Computed values

ZnBi$_{2}$ (P$\bar{3}$m1)
functional: PBEsol
remark: without LO-TO splitting
highest zone-center phonon: 134 cm⁻¹

VCu$_{3}$ (Fm$\bar{3}$m)
functional: N12
remark: without LO-TO splitting
highest zone-center phonon: 255 cm⁻¹

Ni2CuIn2 (P3m1)
functional: HSE06
remark: without LO-TO splitting
highest zone-center phonon: 240 cm⁻¹

Ru11Si5 (Pm-3m)
functional: MACE-MPA-0 (machine-learned potential)
remark: without LO-TO splitting
highest zone-center phonon: 329 cm⁻¹

CsNa$_{2}$Cl$_{3}$ (P$\bar{3}$m1)
functional: LDA
remark: without LO-TO splitting
highest zone-center phonon: 232 cm⁻¹

C8H4N2S2 (P21/c), at 4 GPa
functional: r2SCAN+D3(BJ)
remark: without LO-TO splitting
highest zone-center phonon: 3252 cm⁻¹

C$_{6}$H$_{5}$ClN$_{2}$ (P$\bar{1}$), at 6 GPa
functional: rVV10
remark: without LO-TO splitting
highest zone-center phonon: 3266 cm⁻¹

ScPb$_{2}$NbO$_{6}$ (Amm2)
functional: MACE-MPA-0 (machine-learned potential)
remark: without LO-TO splitting
highest zone-center phonon: 696 cm⁻¹

wurtzite ZnS (P6$_{3}$mc), started as wurtzite
functional: r2SCAN
remark: without LO-TO splitting
highest zone-center phonon: 339 cm⁻¹
measured: ZnS (F-43m): highest zone-centre phonon 277 cm⁻¹ (Raman scattering at room temperature)

Ge6SSe2Te3 (C2/m)
functional: PET-OMat-S (machine-learned potential)
remark: without LO-TO splitting
highest zone-center phonon: 180 cm⁻¹

V$_{2}$CrMn (P4/mmm)
functional: PBEsol
remark: without LO-TO splitting
highest zone-center phonon: 340 cm⁻¹

KSrAs (P4/nmm)
functional: PET-OMAD-S+D3(BJ) (machine-learned potential)
remark: without LO-TO splitting
highest zone-center phonon: 170 cm⁻¹

Hg6TeS5 (P31m)
functional: Stillinger-Weber (force field)
remark: without LO-TO splitting
highest zone-center phonon: 347 cm⁻¹

HfWV$_{2}$Si$_{4}$ (Pmm2)
functional: r2SCAN
remark: without LO-TO splitting
highest zone-center phonon: 428 cm⁻¹

La2NiLiSn4 (Amm2)
functional: PET-OMat-S (machine-learned potential)
remark: without LO-TO splitting
highest zone-center phonon: 477 cm⁻¹

NiMoSb$_{2}$ (P6$_{3}$/mmc)
functional: HSE06
remark: without LO-TO splitting
highest zone-center phonon: 246 cm⁻¹